* β-silver orthovanadate: r2SCAN+rVV10 cell volume per atom 15 Å^3/atom; vs lab value: Ag3VO4 (C2/c): volume = 14.55 Å³/atom (153 K, diffraction)
* LiNbF6 (lithium hexafluoroniobate) (R-3, No. 148): DFT (r2SCAN) ρ 3.34 g cm⁻³, E_hull (compound itself excluded from the hull) -84 meV/atom, crystal binding energy relative to isolated atoms 5.04 eV atom⁻¹
* Cs3LaSb2 (Ibam, No. 72): hybrid DFT (HSE06) calculated E_g (direct) 1.52 eV
* Ag2TeSe2S (Cc, No. 9): HSEsol calculated E_g (direct) 1.77 eV, calculated E_g^SOC 1.65 eV, ρ 6.03 g cm⁻³, E_hull (compound itself excluded from the hull) -3 meV/atom
* Nd2Cu2Cd (Cmmm, No. 65): DFT (r2SCAN) (remark: 4f moments left out) magnetization M 0.0 Bohr magnetons per atom
* LaCu2Ga (Pmma, No. 51), nonmagnetic calculation: r2SCAN+rVV10 shear modulus G 23 GPa, E-modulus 62 GPa
* CsWCl6 (cesium hexachlorotungstate(V)) (C2/c, No. 15): DFT (PBE) formation enthalpy -1.2 eV atom⁻¹
* CeCuAl (P-62m, No. 189): DFT (PBE) ρ 6.41 g cm⁻³, E_hull (compound itself excluded from the hull) 15 meV/atom, crystal binding energy relative to isolated atoms 4.10 eV atom⁻¹, total density of states (TDOS) at E_F 2.28 per eV per atom
* MgCrTi2O6 (P1, No. 1): r2SCAN+U calculated band gap 0.8 eV
* KRhF7 (C2/m, No. 12): DFT (r2SCAN) cell volume per atom 15 Å^3/atom
* AgBiO2 (C2/c, No. 15): hybrid DFT (HSE06) calculated band gap 2.5 eV
* RbNaAu (P4/nmm): DFT (r2SCAN) ρ 4.97 g cm⁻³, E_hull (compound itself excluded from the hull) 26 meV/atom, crystal binding energy relative to isolated atoms 1.97 eV atom⁻¹, total density of states (TDOS) at E_F 0.69 per eV per atom
* PtSeS (P3m1, No. 156): hybrid DFT (HSE06) calculated E_g (direct) 1.23 eV
* TlSrBr3 (Pnma, No. 62): HSE06 with spin-orbit coupling difference between the minimum direct gap and the fundamental gap (HSE06+SOC) 0.02 eV
* CaIr4Zn2Ge2 (I4/mmm): DFT (r2SCAN) calculated band gap 0.0 eV
* NdTe2 (neodymium ditelluride) (I4/mmm, No. 139): DFT (PBE) (remark: 4f moments left out) magnetization M 0.0 Bohr magnetons per atom